Experiment gives MgSiP2 (I-42d) a = 5.72, c = 10.11 Å. According to DFT-LDA, chalcopyrite magnesium silicon diphosphide has a lattice constant a of 5.680 Å and a lattice constant c of 10.051 Å.
According to r2SCAN meta-GGA, GdRh2Si2 (space group I4/mmm) has an energy of formation of -1.17 eV/atom.